Within DFT-r2SCAN, a w-BN(112̄0) slab (6.4 Å thick film) is found to have a theoretical E_gap of 4.18 eV. Measurements on bulk BN (hexagonal layered, P63/mmc) find a band gap of 6.08 eV (two-photon excitation spectroscopy).
Within HSE06@PBE, a half-Heusler ZnLiN(110) slab (7.0 Å thick film) is found to have a theoretical E_gap of 1.47 eV. Experimentally, bulk ZnLiN (F-43m) has a band gap of 1.98 eV (photoacoustic spectroscopy).
Within DFT-HSE06, a sheet of AlN is found to have a theoretical E_gap of 4.06 eV.
Ti2VCN2 (Immm) was studied in DFT-PBEsol, where its theoretical E_gap equals 0.00 eV.
zinc-blende GaSb (F-43m) was studied in DFT-r2SCAN (remark: doubtful: the gap is so narrow that the bands may be crossed or inverted), where its theoretical E_gap equals 0.14 eV. In experiments on it, the band gap is 0.7 eV (ZnS type, 298 K).
Within DFT-PBEsol, NbSiC₂ (Cm, No. 8) is found to have a theoretical E_gap of 0.00 eV.
a 3C-SiC(110) slab (15.5 Å layer with hydrogen surface passivation) was studied in DFT (LDA), where its theoretical E_gap equals 1.64 eV. Experiment gives bulk SiC (3C, F-43m) a band gap of 2.39 eV (298 K).
An ultrathin sheet of indium gallium telluride InGa₅Te₆ (Cm, No. 8) (2 ML) was studied in DFT-HSE06, where its theoretical E_gap equals 1.82 eV.
The (100) surface of FeCo2Ni (I-4m2) (7.0 Å film) was studied in DFT-PBEsol, where its theoretical E_gap equals 0.00 eV.
the platinum palladium silicide PtPdSi₂ (Pmn2₁, No. 31) was studied in rev-vdW-DF2, where its theoretical E_gap equals 0.00 eV.
Mo₂Nb₂SeS₅ (Pm, No. 6) was studied in DFT-r2SCAN, where its theoretical E_gap equals 0.00 eV.
Within DFT-r2SCAN, an AuTeI(001) slab (P2₁/c, No. 14) (14.3 Å thick film) is found to have a theoretical E_gap of 1.13 eV. Experimentally, bulk AuTeI (P21/c) has an optical gap of 0.9 eV (approximate value, spectral reflectance).
Within DFT-r2SCAN, the (100) surface of TiCrO4 (Pmn21) (5.8 Å film) is found to have a theoretical E_gap of 0.56 eV.
Within DFT-PBE, Li₈H₆O₆BrCl (Pm, No. 6) is found to have a theoretical E_gap of 4.61 eV.
An ultrathin sheet of Cd₂I₃Cl (R3̄m, No. 166) (3 ML) was studied in r2SCAN+D3(BJ), where its theoretical E_gap equals 2.47 eV.
an InBP₂(112̄0) slab (R3m, No. 160) (5.4 Å thick film) was studied in PBEsol+D3(BJ), where its theoretical E_gap equals 0.20 eV.
AlGa₂As₂Sb (I4̄m2, No. 119) was studied in HSE06@PBE, where its theoretical E_gap equals 0.80 eV.
Zn₅S₃Se₂ (Cm, No. 8) was studied in PBE+D3, where its theoretical E_gap equals 1.54 eV.
Within HSE06@PBE, the cadmium mercury zinc telluride CdHg₂Zn₂Te₅ (Cm, No. 8) is found to have a theoretical E_gap of 1.17 eV.
Within non-SCC DFTB+LJ (tight binding), a (111)-oriented surface of cubic diamond (C) (12.3 Å layer with hydrogen surface passivation) is found to have a theoretical E_gap of 7.98 eV. As measured, bulk C (diamond, Fd-3m) has a band gap of 5.48 eV (CVD).
Within DFT-HSE06, a (010)-oriented surface of tantalum vanadium oxide TaVO₅ (P2₁/m, No. 11) (9.3 Å thick film) is found to have a theoretical E_gap of 2.55 eV.
Within PBE0@PBE, a HfSiO₄(110) slab (I4₁/amd, No. 141) (9.4 Å thick film) is found to have a theoretical E_gap of 6.94 eV. As measured, bulk HfSiO4 (amorphous) has a band gap of 6.0 eV.
Within DFT (LDA), a B₂NP(112̄0) slab (R3m, No. 160) (7.2 Å thick film) (remark: doubtful: the gap is so narrow that the bands may be crossed or inverted) is found to have a theoretical E_gap of 0.10 eV.
Rb2O6IBr (R3m) was studied in GW (G0W0@PBEsol), where its theoretical E_gap equals 5.59 eV.